First-principles data

We ran PBEsol on Cd4SeTe3 (C2/m) and found that its heat of formation is -0.30 eV per atom.

When HfTi3Si4 (Pmmm) is calculated with r²SCAN, the heat of formation is -0.50 eV per atom.

When rock-salt cobalt monoxide is calculated with r²SCAN (remark: not the ground state), the heat of formation is -0.96 eV per atom. Experimentally, it has a formation enthalpy of -237.9 kJ/mol, or -1.233 eV/atom.

When tetragonal HfSn3O8 (I-42m, tetragonal) is calculated with PBEsol, the heat of formation is -2.14 eV per atom.

When trigonal CrMnTe2 (P-3m1, trigonal) is calculated with r²SCAN (remark: doubtful: it relaxed to a cell whose proportions differ from the given one's by over 8%), the heat of formation is -0.42 eV per atom.

When orthorhombic InGaAl2P4 (Amm2, orthorhombic) is calculated with PET-MAD-S 1.6 (machine-learned potential), the heat of formation is -0.57 eV per atom.

We ran PET-OMAD-S+D3(BJ) (machine-learned potential) on rhombohedral LiNbS3 (R3c, rhombohedral) and found that its heat of formation is -1.05 eV per atom.

When tetragonal Ta2O5 (tantala) (I4/mmm, tetragonal) is calculated with MACE-MPA-0 (machine-learned potential), the heat of formation is -2.91 eV per atom. Measurements on Ta2O5 (β, orthorhombic) find a formation enthalpy of -2047.3 kJ/mol.

We ran optB88-vdW on NaLaCu10 (P6/mmm) (remark: doubtful: it includes the strain energy of another functional's geometry) and found that its heat of formation is -0.06 eV per atom.

We ran PBEsol on wurtzite SiGe and found that its heat of formation is 0.04 eV per atom.

We ran LDA on tetragonal Pb2HfSnO6 (P4/mmm, tetragonal) (remark: doubtful: it includes the strain energy of another functional's geometry) and found that its heat of formation is -2.34 eV per atom.

When CsAlSeTe (Fmmm) is calculated with RPBE (remark: doubtful: it includes the strain energy of another functional's geometry), the heat of formation is -0.91 eV per atom.

When monoclinic Ge4SSe3 (Pm, monoclinic) is calculated with LDA, the heat of formation is -0.24 eV per atom.

When tetragonal SnBi2Te4 (I-4m2, tetragonal) is calculated with AM05, the heat of formation is -0.14 eV per atom. Experimentally, SnBi2Te4 (R-3m) has a formation enthalpy of -170.5 kJ/mol (298 K, EMF).

We ran PBE+D3(BJ) on NaI (Cmmm) and found that its heat of formation is -1.40 eV per atom. When NaI (Fm-3m) is measured, the formation enthalpy is -287.7 kJ/mol (compiled standard enthalpy).

We ran PBE on rhombohedral Sn3GeSi (R3m, rhombohedral) and found that its heat of formation is 0.09 eV per atom.

We ran PBE+D3 on trigonal In4TeSe2S (P3m1, trigonal) and found that its heat of formation is -0.52 eV per atom.

When cubic ZnCr2Se4 (Fd-3m, cubic) is calculated with PBEsol (remark: doubtful: it includes the strain energy of another functional's geometry), the heat of formation is -0.52 eV per atom.

We ran PET-OMat-S (machine-learned potential) on rhombohedral Ga5Sb3Bi2 (R3m, rhombohedral) and found that its heat of formation is -0.06 eV per atom.

When monoclinic CdSnCu2Se4 (C2, monoclinic) is calculated with revPBE (remark: doubtful: it includes the strain energy of another functional's geometry), the heat of formation is -0.14 eV per atom.

We ran PBE on tetragonal Co2PtPd2Si5 (P4mm, tetragonal) (remark: doubtful: it includes the strain energy of another functional's geometry) and found that its heat of formation is -0.25 eV per atom.

When trigonal Hf2ZrS6 (P-3m1, trigonal) is calculated with PBE+D3(BJ), the heat of formation is -1.68 eV per atom.

When rhombohedral HfV2Nb2N5 (R3m, rhombohedral) is calculated with PBEsol, the heat of formation is -1.32 eV per atom.

When B2 NiZn is calculated with SevenNet-l3i5 (machine-learned potential), the heat of formation is -0.26 eV per atom.

We ran MACE-MPA-0 (machine-learned potential) on monoclinic Cd3ZnO4 (C2/m, monoclinic) and found that its heat of formation is -1.19 eV per atom.

We ran LDA on Sr3CuFe2O6 (P4/mmm) and found that its heat of formation is -2.18 eV per atom.

When cubic SnSiO3 (Pm-3m, cubic) is calculated with PBE, the heat of formation is -1.72 eV per atom.

When orthorhombic CaSrRu2O6 (Imm2, orthorhombic) is calculated with PBEsol, the heat of formation is -1.91 eV per atom.

When monoclinic Ca2Sn2Se3Te3 (Cm, monoclinic) is calculated with PBE, the heat of formation is -0.80 eV per atom.

When 1T-TiSSe is calculated with r²SCAN+rVV10 (remark: doubtful: it includes the strain energy of another functional's geometry), the heat of formation is -1.44 eV per atom.

We ran PBE on hexagonal Ni3AgCuIn (P-6m2, hexagonal) (remark: doubtful: it includes the strain energy of another functional's geometry) and found that its heat of formation is 0.16 eV per atom.

We ran PBE on rhombohedral Y2Sc3Al2N7 (R3m, rhombohedral) (remark: doubtful: it includes the strain energy of another functional's geometry) and found that its heat of formation is -1.57 eV per atom.